Calculated properties

* MnB4 (Pnnm): PBEsol K0 287 GPa [experiment: MnB4 (monoclinic, Peierls-distorted, P21/c): bulk modulus = 254 GPa (synchrotron powder X-ray diffraction in diamond anvil cell)]
* LiBaP (P-6m2), (11-20) surface, 13.1 Å film: HSE06 theoretical lowest direct band-gap energy E_dir 1.187 eV
* Ti6AlAs2 (P31m), neutral Ti vacancy (11-fold site), 27-atom cell: r²SCAN (remark: doubtful: a label or description may not fit the structure that was computed) avg. 1NN radial relaxation around the defect (+ outward, − inward) -0.235 Å, largest displacement of a host atom 2.582 Å
* In₃Ga₅P₈ (indium gallium phosphide) (Amm2), silicon substitutional on phosphorus (site 1 of 5), substituted fraction x = 1/16: MACE-MPA-0+D3(BJ) (machine-learned potential) substitution energy E_sub 1.2 eV
* Pb4Sn2Se3Te3 (P1), neutral Se vacancy (site 1 of 3), 24-atom cell, from the pure elements: PBEsol defect formation enthalpy ΔHf 2.2 eV
* UO₂F₂ (R3̄m), nanosheet, 4-layer stack: HISS+SOC theoretical band gap 5.9 eV
* Ag4Al (C2/m), Au substituting for Ag, 1 in 24: PBEsol substitution energy E_sub -0.3 eV
* CrMnAs (chromium manganese arsenide) (P4/nmm), iron substitutional on manganese, substituted fraction x = 1/8: optPBE-vdW (remark: doubtful: it includes the strain energy of another functional's geometry) substitution energy E_sub 0.3 eV
* Y-Zr compound YZr₁₁ (P6/mmm): r²SCAN+SOC density of states within about 0.4 eV of the Fermi energy 1.165 states/eV per atom
* LaAuN (lanthanum gold nitride) (P4/nmm): PET-OMat-S (machine-learned potential) wavenumber of the lowest-lying optical phonon at the Brillouin zone centre (negative if imaginary) 54.25 cm^-1
* Ag₂RaSiS₄ (I222): MS-B86bl cell volume per atom 25 Å^3/atom
* Sc-Zr-Zn compound Sc₄ZrZn (P4/mmm), (110)-oriented surface, t_film = 4.5 Å: r²SCAN work function 3.1 eV